Simulation summary

| formula | symmetry | functional | remark | volume [Å³ per atom] | experiment |
|---|---|---|---|---|---|
| D024 ZrPd3 | - | EAM (force field) | - | 17.1 | volume 15.74 Å³/atom (diffraction) |
| Rh5NiIn6 | P2/m | DFT (r2SCAN) | - | 16.3 | - |
| Sn3GeSi2 | I-4m2 | r2SCAN+rVV10 | - | 27.6 | - |
| Zr6C2O | Pnnm | DFT (r2SCAN) | - | 16.7 | - |
| HfCoSi | I4/mmm | DFT (PBEsol) | - | 14.3 | - |
| Rb2CuCl2Br2 | Cmce | PET-OMat-S (machine-learned potential) | - | 32.1 | volume 30.52 Å³/atom (diffraction) |
| Au3Al2 | Pnma | PET-OMat-S (machine-learned potential) | - | 18.2 | - |
| C40 TiSi2 | P6222 | DFT (r2SCAN) | - | 14.0 | TiSi2 (Fddd): volume 14.14 Å³/atom (diffraction) |
| BaAgBi | P4/nmm | r2SCAN+D3(BJ)-ATM | - | 32.6 | BaAgBi (P63/mmc): volume 32.39 Å³/atom (diffraction) |
| Nb4VW3 | Cmmm | HISS | - | 16.3 | - |
| Ba2GeO2Te2 | P21/m | PET-OMAD-S (machine-learned potential) | - | 25.3 | - |
| Cr3Si4 | I4/mmm | DFT (PBEsol) | - | 11.6 | - |
| Heusler Co2FeGe | - | LAK | - | 12.1 | - |
| CaPb2Te3 | P-3m1 | PET-MAD-S 1.6 (machine-learned potential) | - | 34.3 | - |
| MgHg2Te3 | Cmc21 | DFT (r2SCAN) | - | 34.9 | - |
| Cs3KNiO4 | Cm | hybrid DFT (HSE06) | - | 23.1 | - |
| BaLaNO | Pca21 | SevenNet-0 (machine-learned potential) | doubtful: it relaxed to a cell whose proportions differ from the given one's by over 8% | 23.6 | - |
| Zn2SiO4 | I-42m | DFT (PBEsol) | - | 12.3 | Zn2SiO4 (R-3): volume 12.42 Å³/atom (diffraction) |
| ZrFeNi3Pd | R3m | DFT (PBEsol) | - | 13.3 | - |
| In4SiCS2 | I-42m | PBE0+SOC | - | 23.6 | - |
| α-Hf | - | DFT (r2SCAN) | - | 22.2 | volume 22.35 Å³/atom (diffraction) |
| CaLaAlS4 | P21/m | DFT (PBEsol) | - | 22.6 | - |
| MnIr2Al4 | R-3m | DFT (PBEsol) | - | 14.7 | - |
| Ga4Al4AsPSb6 | Cm | DFT (PBEsol) | - | 27.1 | - |